SbVTe4, sheet, -1.5% uniaxial strain in its plane, at right angles to a shortest lattice vector
functional: CHGNet 0.3.0 (machine-learned potential)
remark: doubtful: it relaxed to a cell whose proportions differ from the given one's by over 8%
E_strained − E_unstrained: 0.212 meV per atom
σ2D (uniaxial, tensile positive): -0.098 N/m

ScAlO3 in R3c
functional: DFT-LDA
cell volume per atom: 9.4 A^3/atom
experiment: ScAlO3 (Pnma): volume 9.30 Å³/atom (283 K, diffraction)

tetragonal zircon BiVO4 in I41/amd, at 12 GPa
functional: GLLB-SC
calculated VBM–CBM gap: 3.02 eV

Al2SiGeO7 in Cm
functional: MACE-MPA-0+D3(BJ) (machine-learned potential)
cell volume per atom: 10.6 A^3/atom

InAlPAs in R3m, shear strain of +6.75% between the [1-100] and [0001] directions
functional: DFT (PBE)
nearest-neighbor distance averaged over all atoms: 2.493 Å
shortest P–neighbor distance in the first coordination shell: 2.462 Å
first-shell P bond distance (max.): 2.582 Å

CdZn4S5 in R3m
functional: DFT (PBEsol)
electron band mass: 0.15 m_0

In2GeSnO7 in Cm
functional: MACE-MPA-0 (machine-learned potential)
remark: without LO-TO splitting
top zone-centre optical mode: 844 1/cm

SiCO4 in Cmmm, at 5 GPa
functional: PBEsol+D3(BJ)-ATM
cell volume per atom: 7.0 A^3/atom

ordered Ga0.5In0.5N in P4/mmm
functional: DFT (PBEsol)
ρ: 7.883 g cm⁻³
nearest-neighbor distance averaged over all atoms: 2.234 Å
lattice parameter a: 3.166 Å
cell length c: 4.468 Å
⟨d⟩ from the Ga site to its 6 NNs: 2.237 Å

ordered ZnSe0.8Te0.2 in I-4m2
functional: r2SCAN meta-GGA
directionally averaged hole effective mass (harmonic mean): 0.296 m_0

Ag2Se in P212121, -0.75% biaxial strain in the (001) plane
functional: PET-MAD-S 1.6 (machine-learned potential)
cell volume per atom: 20.0 A^3/atom
experiment: unstrained Ag2Se (P212121): volume 19.86 Å³/atom (290 K, diffraction)

In2NSb in P3m1
functional: optB88-vdW
remark: doubtful
average Fermi velocity: 3.485 10⁵ m/s